Crystal  Space group  Case  Functional  Result  observed
KYS2  R-3m  +2% biaxial strain in the (11-20) plane, other dimensions held  HSE06 hybrid DFT  calculated E_gap 3.35 eV  KYS2 (R-3m): band gap 4.01 eV (doped, band edge in photoluminescence excitation)
MgZn2S3  P3m1  -  GGA-PBEsol  minimum optical phonon frequency ω_min at the Γ point (imaginary modes negative) 37.90 1/cm  -